formula & symmetry & case & measured & theory & remark & result \\
\hline
Cd2Zn6SeS5Te2 & Cmm2 & +1% biaxial strain in the (001) plane & - & Stillinger-Weber (force field) & - & strain energy 1.799 meV per atom; mean in-plane stress σ_∥ (positive = tensile) 1.208 GPa \\
delafossite copper aluminum dioxide & No. 166 & -2.4% (0001) biaxial strain & unstrained CuAlO2 (delafossite, R-3m): a = 2.857, c = 16.939 Å, density = 5.06 g/cm³ & GGA-PBE & - & cell length a 2.813 Å; unit cell dimension c 17.25 Å; mass density 5.166 g/cm³; average nearest-neighbor distance 1.891 Å; smallest first-neighbour distance of aluminum 1.900 Å; largest Al–ligand distance in the first coordination shell 1.900 Å \\
Mn₂SO₆ & No. 136 & - & - & r²SCAN & - & largest on-site spin moment 3.680 Bohr magnetons \\
Pt₇NiGe₄Si₄ & No. 6 & +1.5% (001) biaxial strain & - & GGA-PBEsol & - & DOS near E_F (about ±0.4 eV) 0.285 states/eV per atom \\
AlGaMgO₄ & No. 160 & +1.2% (11-20) biaxial strain & - & r²SCAN+D3(BJ) & - & theoretical bandgap energy 3.55 eV \\
cadmium selenate & No. 63 & uniaxial strain ε = +0.75% along [100] & - & GGA-PBE & - & hole eff. mass (directional harmonic avg.) 1.688 mₑ; strain energy 0.218 meV per atom; applied uniaxial stress (σ > 0 for tension) 0.623 GPa \\
silver antimony diselenide & No. 123 & - & - & DFT-LDA & doubtful & average Fermi velocity 4.421 10⁵ m/s \\
AlBN₂ & No. 160 & - & - & GGA-PBE & - & lowest optical phonon frequency at Γ (imaginary shown as negative) 304.4 cm-1 \\
hafnium(IV) silicate & No. 216 & - & HfSiO4 (hafnon (zircon structure), I41/amd): formation enthalpy = -2050.6 kJ/mol (298 K, drop solution calorimetry) & LAK & doubtful: it includes the strain energy of another functional's geometry & enthalpy of formation -3.34 eV atom⁻¹ \\
Pb₂HfTiO₆ & No. 225 & -2.25% (001) biaxial strain, out-of-plane dimension fixed & - & DFT-LDA & - & theoretical direct band gap 2.333 eV \\
thiospinel cobalt(II,III) sulfide & - & - & volume = 14.91 Å³/atom (diffraction) & MACE-MPA-0 (machine-learned potential) & - & average volume per atom 14.3 Å3/atom \\
zinc monoxide & No. 194 & - & ZnO (phase not stated): band gap = 3.2 eV (near room temperature) & DFT-LDA & - & theoretical bandgap energy 0.65 eV \\
NiW₂ & No. 225 & - & - & GGA-PBEsol & - & mass density 15.18 g/cm³; average nearest-neighbor distance 2.474 Å; cell length a 5.714 Å; average distance from the W site to its 4 nearest neighbors 2.474 Å \\
HfZrNb₂O₈ & No. 6 & - & - & r²SCAN+rVV10 & - & theoretical bandgap energy 0.00 eV \\
SrGa₂H₂ & No. 164 & - & - & WC & - & DOS near E_F (about ±0.2 eV) 0.051 states/eV per atom \\
MgAg₂In & No. 225 & - & - & r²SCAN+rVV10 & doubtful: it includes the strain energy of another functional's geometry & enthalpy of formation -0.16 eV atom⁻¹ \\
In₃AlSb₂As₂ & No. 5 & -0.8% (100) biaxial strain & - & r²SCAN & - & average volume per atom 29.9 Å3/atom \\
barium difluoride & No. 62 & fixed PbF₂ cell & unstrained BaF2 (fluorite, Fm-3m): highest zone-centre phonon = 240.9 cm⁻¹ (single crystal, 300 K, Raman spectroscopy) & GGA-PBEsol & without LO-TO splitting & highest phonon wavenumber at q = 0 (without LO–TO splitting) 380 cm-1 \\
Al3As2Sb & P3m1 & - & - & DFT-LDA & - & hole eff. mass (directional harmonic avg.) 0.266 mₑ \\
SnHgSe2 & Cm & - & - & PBE+D3(BJ) & - & enthalpy of formation -0.25 eV atom⁻¹ \\
silicon(IV) oxide & No. 180 & uniaxial strain ε = +3% along [0001] & unstrained SiO2 (P6222): volume = 13.23 Å³/atom (diffraction) & Tersoff (force field) & - & average volume per atom 14.3 Å3/atom \\
CdZnSSe & No. 25 & - & - & MACE-MPA-0 (machine-learned potential) & - & average volume per atom 24.8 Å3/atom \\
cubic Laves phase TaCr₂ & - & - & a = 6.985 Å (C15); TaCr2 (C14, P63/mmc): density = 11.2 g/cm³ & GGA-PBE & - & mass density 11.38 g/cm³; average nearest-neighbor distance 2.591 Å; cell length a 6.929 Å; average distance from the Cr site to its 6 nearest neighbors 2.450 Å \\
Ga₆P₃As₂Sb & No. 8 & - & - & GGA-PBEsol & - & cell length a 13.20 Å; b lattice parameter 3.977 Å; unit cell dimension c 11.24 Å; mass density 4.872 g/cm³; average nearest-neighbor distance 2.394 Å; β (conventional cell) 115.3 ° \\
ScYAl₂O₆ & No. 123 & - & - & r²SCAN & - & effective mass of electrons 0.75 mₑ \\
LiRhIn₂ & No. 225 & - & - & vdW-DF-cx & - & bulk modulus 94 GPa \\
Zr2TaTiSe8 & - & sheet & - & GFN1-xTB (tight binding) & - & DOS near E_F (about ±0.2 eV) 0.800 states/eV per atom \\
Hf2S3Se & P3m1 & - & - & HSEsol & - & theoretical bandgap energy 1.14 eV \\
Cd₂ZnTe₃ & No. 156 & - & - & r²SCAN & - & average volume per atom 32.7 Å3/atom \\
Au3Cd & Pm-3m & - & - & GGA-PBE & without LO-TO splitting & highest phonon wavenumber at q = 0 (without LO–TO splitting) 133 cm-1 \\
Pt₂AgZn & No. 47 & -1% (100) biaxial strain & - & optB88-vdW & - & DOS near E_F (about ±0.2 eV) 0.334 states/eV per atom; average Fermi velocity 7.896 10⁵ m/s; strain energy 2.316 meV per atom; mean in-plane stress σ_∥ (positive = tensile) -2.352 GPa \\
TiWO₅ & No. 31 & -0.5% (001) biaxial strain & - & PET-OMAD-S (machine-learned potential) & - & strain energy 0.546 meV per atom; mean in-plane stress σ_∥ (positive = tensile) -1.350 GPa \\